First-principles data

AlAgPtRu (F-43m, #216) by PBEsol (remark: without LO-TO splitting) → highest optical phonon frequency at Γ 255 cm^-1
Mn2Ir4HgGe (R-3m) by SevenNet-l3i5 (machine-learned potential) (remark: without LO-TO splitting) → highest optical phonon frequency at Γ 315 cm^-1
MnHfSi (P63/mmc) by MACE-MPA-0 (machine-learned potential) (remark: without LO-TO splitting) → highest optical phonon frequency at Γ 371 cm^-1
Fe<sub>2</sub>Mn (P-3m1, #164), ε<sub>biax</sub> = -4.5% in the (0001) plane, all other strains zero by r²SCAN (remark: without LO-TO splitting) → highest optical phonon frequency at Γ 325 cm^-1
Cd4SeTe3 (P3m1), -1% biaxial strain in the (0001) plane by MACE-MPA-0 (machine-learned potential) (remark: without LO-TO splitting) → highest optical phonon frequency at Γ 171 cm^-1
IrCoGe2 (P21) by MACE-MPA-0 (machine-learned potential) (remark: without LO-TO splitting) → highest optical phonon frequency at Γ 276 cm^-1
TaW2 (Fmmm), +2.4% biaxial strain in the (001) plane by EAM (force field) (remark: without LO-TO splitting) → highest optical phonon frequency at Γ 199 cm^-1
boron antimonide, two-dimensional structure by PET-OMat-S (machine-learned potential) (remark: without LO-TO splitting) → highest optical phonon frequency at Γ 695 cm^-1
molybdenum diselenide, two-dimensional structure, biaxial strain ε<sub>∥</sub> = -1.5% by PBE (remark: without LO-TO splitting) → highest optical phonon frequency at Γ 347 cm^-1
CuAu-ordered Ga<sub>0.5</sub>Al<sub>0.5</sub>N, uniaxial strain ∥ [001]: -1% by PBEsol (remark: without LO-TO splitting) → highest optical phonon frequency at Γ 688 cm^-1
CuI (P4/nmm) by optB88-vdW (remark: without LO-TO splitting) → highest optical phonon frequency at Γ 165 cm^-1; vs measured: CuI (F-43m): highest zone-centre phonon 126 cm⁻¹ (300 K, inelastic neutron scattering)
Nb<sub>2</sub>VTaS<sub>10</sub> (Cm, #8) by PET-OMAD-S (machine-learned potential) (remark: without LO-TO splitting) → highest optical phonon frequency at Γ 496 cm^-1
BiAg<sub>3</sub>Se<sub>3</sub> (R3c, #161) by PET-OMat-S+D3(BJ) (machine-learned potential) (remark: without LO-TO splitting) → highest optical phonon frequency at Γ 204 cm^-1
CuAu-ordered Ga2PAs (P-4m2), -3% biaxial strain in the (001) plane, other dimensions held by PBE (remark: without LO-TO splitting) → highest optical phonon frequency at Γ 367 cm^-1
nickel chloride, two-dimensional structure by PBEsol (remark: without LO-TO splitting) → highest optical phonon frequency at Γ 268 cm^-1
CoW<sub>3</sub>Si<sub>8</sub> (Immm, #71) by PET-OMat-S (machine-learned potential) (remark: without LO-TO splitting) → highest optical phonon frequency at Γ 429 cm^-1
ordered Ba<sub>0.5</sub>Ca<sub>0.5</sub>SnO<sub>3</sub> (Fm-3m, #225) by SevenNet-0 (machine-learned potential) (remark: without LO-TO splitting) → highest optical phonon frequency at Γ 776 cm^-1
layered alpha-lithium aluminate by PBEsol (remark: without LO-TO splitting) → highest optical phonon frequency at Γ 714 cm^-1
wurtzite mercury sulfide (P6<sub>3</sub>mc, #186), uniaxial strain ∥ [11-20]: -3.6% by Stillinger-Weber (force field) (remark: without LO-TO splitting) → highest optical phonon frequency at Γ 354 cm^-1; vs measured: unstrained HgS (P3121): highest zone-centre phonon 342 cm⁻¹ (Raman and infrared spectroscopy)
ordered Sn<sub>0.5</sub>Ge<sub>0.5</sub>O (P4/nmm, #129), ε<sub>biax</sub> = +3% in the (001) plane, all other strains zero by rev-vdW-DF2 (remark: without LO-TO splitting) → highest optical phonon frequency at Γ 493 cm^-1
ordered Hg<sub>0.5</sub>Cd<sub>0.5</sub>Se (P3m1, #156), under 4 GPa by PBE (remark: without LO-TO splitting) → highest optical phonon frequency at Γ 193 cm^-1
GeS, sheet by PBEsol (remark: without LO-TO splitting) → highest optical phonon frequency at Γ 331 cm^-1
ordered Ga<sub>0.5</sub>Al<sub>0.5</sub>P (Pmc2<sub>1</sub>, #26) by PBEsol (remark: without LO-TO splitting) → highest optical phonon frequency at Γ 434 cm^-1
CaBeS4 (P21/c) by PET-MAD-S 1.6 (machine-learned potential) (remark: without LO-TO splitting) → highest optical phonon frequency at Γ 460 cm^-1
corderoite (Hg<sub>3</sub>S<sub>2</sub>Cl<sub>2</sub>), under 1 GPa by PBE+D3(BJ) (remark: without LO-TO splitting) → highest optical phonon frequency at Γ 301 cm^-1
NaYBi6 (P4/mmm) by PET-OMAD-S (machine-learned potential) (remark: without LO-TO splitting) → highest optical phonon frequency at Γ 136 cm^-1
ordered Cd<sub>0.5</sub>Zn<sub>0.5</sub>Se (R3m, #160) by Stillinger-Weber (force field) (remark: without LO-TO splitting) → highest optical phonon frequency at Γ 318 cm^-1
NbTiSr<sub>2</sub>O<sub>6</sub> (P4/mmm, #123) by MACE-MPA-0 (machine-learned potential) (remark: without LO-TO splitting) → highest optical phonon frequency at Γ 562 cm^-1
Al<sub>2</sub>Rh (Fm-3m, #225) by MACE-MPA-0 (machine-learned potential) (remark: without LO-TO splitting) → highest optical phonon frequency at Γ 298 cm^-1
ordered Nb<sub>0.5</sub>Ta<sub>0.5</sub> (Cmmm, #65) by MACE-MPA-0 (machine-learned potential) (remark: without LO-TO splitting) → highest optical phonon frequency at Γ 148 cm^-1
HgCaGeSe<sub>3</sub> (P-6, #174) by PET-OMat-S (machine-learned potential) (remark: without LO-TO splitting) → highest optical phonon frequency at Γ 299 cm^-1
FeNi2 (I4/mmm) by SevenNet-0 (machine-learned potential) (remark: without LO-TO splitting) → highest optical phonon frequency at Γ 289 cm^-1